- Sc$_{3}$InN$_{4}$ (space group C2/m), at 6 GPa: r2SCAN meta-GGA theoretical energy band gap 1.4 eV
- PdNi (space group R-3m), +1% biaxial strain in the (0001) plane: GGA-PBEsol theoretical energy band gap 0.0 eV
- Cu2HgSiSe4 (space group I-4), at 2 GPa: PBE+D3 theoretical energy band gap 0.3 eV
- Si$_{5}$CGe$_{4}$ (space group Imm2), +1% biaxial strain in the (001) plane: r2SCAN+rVV10 theoretical energy band gap 0.0 eV
- zinc-blende ZnS (space group F-43m), -1% uniaxial strain along [111]: GGA-PBEsol theoretical energy band gap 2.1 eV; vs lab value: unstrained ZnS (sphalerite, F-43m): band gap = 3.6 eV (at Γ)
- In3ScO6 (space group R3): HSE03 theoretical energy band gap 3.3 eV
- Ga3P2N (space group Cc), -0.8% uniaxial strain along [010]: GGA-PBE theoretical energy band gap 0.9 eV
- rutile HfO2 (space group P42/mnm), +3% biaxial strain in the (001) plane: r2SCAN meta-GGA theoretical energy band gap 4.2 eV; vs lab value: HfO2 (phase not stated): band gap = 6.0 eV (gate oxide)
- ZrSn3O8 (space group P2): HSEsol theoretical energy band gap 3.7 eV
- LiAg7 (space group Fm-3m), +1.6% uniaxial strain along [110], other dimensions held: RPBE theoretical energy band gap 0.0 eV
- rhodochrosite (MnCO3) (space group R-3c), -1% biaxial strain in the (10-10) plane: r2SCAN meta-GGA theoretical energy band gap 3.3 eV
- Sc$_{2}$SeTe$_{2}$, 2D slab, +1.2% uniaxial strain in its plane, at right angles to a shortest lattice vector: GGA-PBEsol theoretical energy band gap 0.5 eV
- Na$_{3}$AgO (space group Pm-3m), -1.6% biaxial strain in the (001) plane: HSE06@PBE theoretical energy band gap 0.4 eV
- 3R-MoSSe (space group R3m), at 4 GPa: PBE0 theoretical energy band gap 1.6 eV; vs lab value: MoSSe (Janus 1H monolayer, P3m1): optical gap = 1.75 eV (monolayer, 77 K, photoluminescence)
- GaAl$_{5}$N$_{6}$ (space group Pm): r2SCAN meta-GGA theoretical energy band gap 3.9 eV
- hexagonal trilithium phosphide: GGA-PBEsol theoretical energy band gap 0.6 eV
- Ge$_{8}$SSe$_{7}$ (space group Pm), +3% biaxial strain in the (001) plane, other dimensions held: GGA-PBE theoretical energy band gap 0.9 eV
- LaYGa$_{2}$O$_{6}$ (space group R32): HSE06 hybrid DFT theoretical energy band gap 5.2 eV
- La$_{2}$TaSbO$_{8}$ (space group Cm), -1% biaxial strain in the (010) plane: GGA-PBEsol theoretical energy band gap 3.2 eV
- LiFePO4 (space group Pnma): WC theoretical energy band gap 0.2 eV
- LuSe (lutetium monoselenide) (space group P6$_{3}$mc): GGA-PBE theoretical energy band gap 0.0 eV
- Ba8Sb4OH2 (space group I4/mmm), +1.2% biaxial strain in the (001) plane: RPBE theoretical energy band gap 1.0 eV
- Cd$_{4}$HgTe$_{5}$ (space group R3m), +1.6% biaxial strain in the (0001) plane: GGA-PBE theoretical energy band gap 0.2 eV; vs lab value: unstrained Cd4HgTe5 (alloy, F-43m): band gap = 1.05 eV (300 K, optical transmission)
- BAl$_{2}$P$_{2}$As (space group Imm2): HSE06@PBE theoretical energy band gap 1.4 eV